TiZr2S5Se [Cm], -2.25% biaxial strain in the (001) plane, other dimensions held
functional: PBE0
calculated lowest direct band-gap energy E$_{dir}$: 1.920 eV
median optical transition energy: 5.003 eV

InAl$_{3}$PAs$_{3}$ [Pmm2]
functional: hybrid DFT (HSE06)
calculated lowest direct band-gap energy E$_{dir}$: 1.989 eV

Sc$_{2}$GeO$_{5}$ [C2/c], +1% uniaxial strain along [010]
functional: WC
calculated lowest direct band-gap energy E$_{dir}$: 4.231 eV

InGaPAs [Pmm2]
functional: GLLB-SC
calculated lowest direct band-gap energy E$_{dir}$: 0.842 eV

Cu2Al2Se2TeS [P1]
functional: r2SCAN0
calculated lowest direct band-gap energy E$_{dir}$: 3.091 eV

InAl$_{5}$PSb$_{5}$ [P3m1]
functional: hybrid DFT (HSE06)
calculated lowest direct band-gap energy E$_{dir}$: 0.395 eV

Pb$_{2}$LiCuS$_{2}$F$_{2}$ [P-4m2]
functional: PBE0-1/3
calculated lowest direct band-gap energy E$_{dir}$: 3.252 eV

ZnCdGe2P2As2 [C2], +1.5% shear strain between [010] and [100]
functional: hybrid DFT (HSE06)
calculated lowest direct band-gap energy E$_{dir}$: 1.276 eV
reciprocal of the direction-averaged inverse hole effective mass: 0.182 m_0
strain energy per atom: 0.868 meV atom⁻¹
shearing stress: 0.821 GPa

SrCu2GeSe4 [I-42m], on the lattice of SrCu2GeS4
functional: hybrid DFT (HSE06)
calculated lowest direct band-gap energy E$_{dir}$: 0.988 eV

LaMoN$_{3}$ [P2$_{1}$/m], +2% biaxial strain in the (001) plane
functional: DFT-PBEsol
calculated lowest direct band-gap energy E$_{dir}$: 1.321 eV

ordered PbS$_{0.125}$Se$_{0.875}$ [P-6m2]
functional: DFT (LDA)
calculated lowest direct band-gap energy E$_{dir}$: 1.022 eV

Rb$_{6}$H$_{4}$ClF [C2/m]
functional: hybrid DFT (HSE06)
calculated lowest direct band-gap energy E$_{dir}$: 4.256 eV

In$_{2}$B$_{2}$P$_{3}$Sb [R3m]
functional: LAK
calculated lowest direct band-gap energy E$_{dir}$: 0.210 eV

ThTeF$_{2}$ [Pmmn]
functional: hybrid DFT (HSE06)
calculated lowest direct band-gap energy E$_{dir}$: 2.165 eV

Ga$_{8}$PAs$_{4}$Sb$_{3}$ [R3m]
functional: hybrid DFT (HSE06)
calculated lowest direct band-gap energy E$_{dir}$: 0.161 eV

silver indium diselenide [P4$_{2}$/m]
functional: DFT-PBEsol
remark: doubtful: it relaxed to a cell whose proportions differ from the given one's by over 8%
calculated lowest direct band-gap energy E$_{dir}$: 2.458 eV
observed: AgInSe2 (I-42d): band gap = 1.2 eV (powder, optical band gap)